Calculated properties

CsI₂Br [Pnma, No. 62], (001)-oriented surface, 14.5 Å thick film by HSEsol -> theoretical lowest direct band-gap energy E_dir 2.924 eV
Ag₂SnSe₂Te [Cm, No. 8], point defect P_Te, 1/6 substitution by r2SCAN+D3(BJ)-ATM+SOC (remark: doubtful: it includes the strain energy of another functional's geometry) -> substitution energy 0.65 eV
WMoCu₂Al₈ [P312, No. 149], neutral point defect Mo_Cu (next to 9 Al and 3 W), 36-atom supercell by HSE12s+SOC -> N(E) within ~0.4 eV of E_F 0.353 states/eV per atom
Sn₂TeSe₆ [C2/m, No. 12], two-dimensional structure, N = 2 layers by TASK -> electron affinity χ 4.75 eV
TaNb₄TiC₃ [Cm, No. 8] by BLYP -> N(E) within ~0.4 eV of E_F 0.475 states/eV per atom
TiNb₂Ru₃ [P3̄m1, No. 164], (101̄0)-oriented surface, 3.8 Å thick film by vdW-DF3-opt2 (remark: doubtful) -> N(E) within ~0.2 eV of E_F 0.933 states/eV per atom
IrGeSe, thin film exposing the (001) face, film thickness ~14 Å, plane indexed on the ordered lattice, Te replacing the outermost Se atoms by DFT (PBEsol) -> work function 4.62 eV
ScCoP [P31m, No. 157] by DFT (PBEsol) -> N(E) within ~0.4 eV of E_F 0.632 states/eV per atom, spin polarisation in the vicinity of the Fermi level 2.51 %, highest spin moment of any atom 0.297 μB
Ca₂Ir₂GaSi [P4mm, No. 99] by r2SCAN meta-GGA -> cell length a 4.200 Å, cell length c 6.924 Å, ρ_calc 7.647 g/cc, mean nearest-neighbour (NN) spacing 2.639 Å, average distance between Si and its 4 nearest neighbours 2.396 Å
CrAs2 [Cmc21], (010) surface, 11.3 Å film by DFT (PBEsol) -> surface energy σ 1.11 J/m²
YGaSe2 [R-3m], (11-20) surface, 6.0 Å film by HSE06 hybrid DFT -> electron affinity χ 3.31 eV
Sc₂AsS [R3̄m, No. 166] by r2SCAN+SOC -> N(E) within ~0.4 eV of E_F 0.393 states/eV per atom
Ac₂FeN₃ [Immm, No. 71] by DFT (PBEsol) -> highest spin moment of any atom 2.047 μB
LaGe₂TaO₈ [I4̄, No. 82], point defect Ba_La, 1/4 substitution by vdW-DF2 (remark: doubtful) -> total magnetic moment per cell 0.338 μB, highest spin moment of any atom 0.068 μB
Ca2CoMoO6 [I4/m] by HSE06 hybrid DFT -> total magnetic moment per atom 0.30 μ_B/atom
ScZr2Al [P4/mmm], Hf substituting for Zr, 6.25% Hf by r2SCAN+SOC -> N(E) within ~0.4 eV of E_F 0.960 states/eV per atom
CdAl4Sb4S [R3m], (11-20) surface, 4.3 Å film by mBEEF -> electron affinity χ 3.70 eV
Mg₃RhAg₂, thin film exposing the (101) face, film thickness ~9 Å, plane indexed on the ordered lattice, Au replacing the outermost Ag atoms by HSE12s+SOC -> N(E) within ~0.2 eV of E_F 0.347 states/eV per atom
TaVGe [P4/nmm], (100) surface, 5.4 Å film by r2SCAN meta-GGA -> work function 4.43 eV
InAl₃P₃As [Cm, No. 8], (010)-oriented surface, 6.0 Å thick film by HSE06 hybrid DFT -> theoretical energy gap 1.13 eV
Hf₆Co₄Si₃Ge₃ [Amm2, No. 38] by rVV10 -> N(E) within ~0.4 eV of E_F 0.732 states/eV per atom
TeSO₄ [Ima2, No. 46], (100)-oriented surface, 9.9 Å thick film by MACE-MPA-0 (machine-learned potential) -> surface energy σ 0.32 J/m²
CaGeO3 [I4/mcm] by HSE06 hybrid DFT -> ρ_calc 5.162 g/cc, mean nearest-neighbour (NN) spacing 1.990 Å, cell length a 5.215 Å, cell length c 7.604 Å, average distance between Ge and its 6 nearest neighbours 1.887 Å [measured: CaGeO3 (perovskite, Pnma): density 5.17 g/cm³]
KCrS₂ [P3̄m1, No. 164] by r2SCAN meta-GGA -> highest spin moment of any atom 3.091 μB [measured: KCrS2 (R-3m): ordered moment 3.04 μB (for Cr, by neutron scattering)]
VIr₈, thin film exposing the (110) face, ~11 Å thick ({100} of the parent cubic lattice), outermost Ir replaced by Co by HSE06 hybrid DFT -> total magnetic moment per atom 0.87 μ_B/atom
Ti₃Ru [Immm, No. 71], (010)-oriented surface, 8.9 Å thick film by DFT (PBEsol) -> surface energy σ 2.21 J/m²
HgS [P42/mnm], neutral S vacancy, 32-atom cell, Hg-rich by GAM -> defect formation energy 0.81 eV
GeO₂ [Pnma, No. 62], (001)-oriented surface, 12.2 Å thick film by HSE06 hybrid DFT -> theoretical lowest direct band-gap energy E_dir 2.585 eV [measured: bulk GeO2 (rutile, P42/mnm): band gap 4.6 eV]
Cu₂CrS₄ [P4̄2m, No. 111], two-dimensional structure, N = 2 layers by rVV10 -> electron affinity χ 5.24 eV
Co2Pt2Cu3 [C2/m] by DFT (PBEsol) -> N(E) within ~0.2 eV of E_F 0.994 states/eV per atom, spin polarisation in the vicinity of the Fermi level -60.35 %, polycrystalline shear modulus in the Voigt-Reuss-Hill approximation 76.14 GPa, aggregate Young's modulus Y (VRH) 203.5 GPa, highest spin moment of any atom 1.690 μB, Poisson's ratio ν_H in the Hill approximation 0.336
Ba₃SrTa₂O₉ [P3̄m1, No. 164], point defect Cs_Ba (12-fold site), dopant: Cs, 16.7% by r2SCAN meta-GGA -> cell length a 6.044 Å, cell length c 7.404 Å, mean dopant-site bond length (CN = 12) 3.031 Å, ΔV/V (per-atom volumes) 0.490 %
epsilon-TaN [P6̄2m, No. 189], point defect Ru_Ta (6-fold site), 1/18 substitution by r2SCAN-L -> N(E) within ~0.4 eV of E_F 0.175 states/eV per atom